Simulation summary

We ran PET-OMAD-S (machine-learned potential) on In4B2As3P3 (P1) and found that its heat of formation is -0.05 eV atom⁻¹.
When RuRh(100) (C2, #5) (9.1 Å film) is calculated with LDA (remark: doubtful: it includes the strain energy of another functional's geometry), the surface energy per unit area is 3.37 J m-2.
When tungsten(IV) sulfide (WS2) (P63/mmc, #194) is calculated with PBE+D3(BJ), the computed minimum direct energy gap is 1.831 eV. As measured, it has a smallest direct gap of 2.0 eV (300 K, A exciton transition energy, exciton binding not added).
When Pd5PtGe3(010) (Amm2, #38) (17.3 Å film) is calculated with PBEsol, the computed band gap Eg is 0.00 eV.
When Pb3HfZrTiO9 (P3m1, #156) is calculated with SevenNet-0 (machine-learned potential), the energy relative to the composition-weighted average of Pb3Zr2TiO9 and Pb3Hf2TiO9 in their P3m1 forms is 1.210 meV/atom.
When SrNiO2(001) (Cmcm, #63) (5.6 Å film) is calculated with PBEsol, the avg. NN distance rNN is 2.010 Å, the film thickness (nucleus to nucleus) is 3.805 Å and the shortest interatomic distance d_min is 1.805 Å.
We ran PET-OMat-S (machine-learned potential) on MnFe2Ni (P4/mmm, #123) and found that its heat of formation is 0.02 eV atom⁻¹.
We ran PBEsol on a neutral Pt monovacancy in L11 PtPd (32-atom cell, Pd-rich) and found that its formation energy E_f is 1.51 eV.
When ordered InSb0.25As0.25P0.5 (P-42m, #111) is calculated with PET-OMat-S (machine-learned potential), the heat of formation is -0.17 eV atom⁻¹.
We ran LDA on a neutral Ga monovacancy (6-fold site) in GaAlO3 (Cm, #8) (30-atom cell) and found that its computed largest eigenvalue gap in the neighborhood of the Fermi level is 3.120 eV and its computed ε(lowest unoccupied) − ε(highest occupied) is 0.000 eV. Experimentally, GaAlO3 (alloy, R-3c) has a band gap of 6.45 eV (film, XPS energy-loss onset).
When ordered Sn0.4Ge0.6 (Cm, #8) is calculated with r2SCAN, the DOS within ~0.4 eV of EF is 0.043 states/eV per atom.
We ran MACE-MPA-0 (machine-learned potential) on ScMnAu4 (C2/m, #12) (remark: without LO-TO splitting) and found that its ω_max(Γ) is 219 cm-1.
When beta-Si3N4 (P63/m) is calculated with LDA, the cell volume per atom is 10.3 A^3/atom. In experiments on it, the volume is 10.39 Å³/atom (200 K, diffraction).
We ran PBE+D3 on the (100) facet of silicon(IV) oxide (SiO2) (I41/amd, #141) (7.0 Å film) (remark: doubtful: it includes the strain energy of another functional's geometry) and found that its surface energy per unit area is 1.41 J m-2. As measured, SiO2 (phase not stated) has a mean surface energy of 0.287 J/m² (surface free energy in vacuo).
When In3GaTe4 (I422) is calculated with r2SCAN, the computed band gap Eg is 0.22 eV.
We ran r2SCAN on the (001) facet of manganese disulphide (MnS2) (Pa-3, #205) (5.4 Å film) (remark: doubtful: it includes the strain energy of another functional's geometry) and found that its surface energy per unit area is 0.35 J m-2.